First-principles data

1. AlSe, ultrathin sheet, uniaxial strain εxx = -0.75%, x ∥ shortest lattice vector: HSE06@PBE calculated Eg 2.4 eV
2. In2Ga3P5 [R3m]: LDA enthalpy of formation -0.3 eV per atom
3. AgCuSn2 [P4mm]: MS2 average DOS within approximately ±0.2 eV of the Fermi level 0.432 states/eV per atom
4. hcp Mg: PBE+D3 volume per atom 22 Å³/atom [lab value: volume 23.79 Å³/atom (diffraction)]